Computed values

Calculations on HgBiAs (space group R3m) with r2SCAN+rVV10 yield a net moment of 0.00 μB per atom.
Calculations on VFe (space group Pm-3m) with r2SCAN yield a volume of 12.6 Å³ per atom. As measured, it has a volume of 12.32 Å³/atom (diffraction).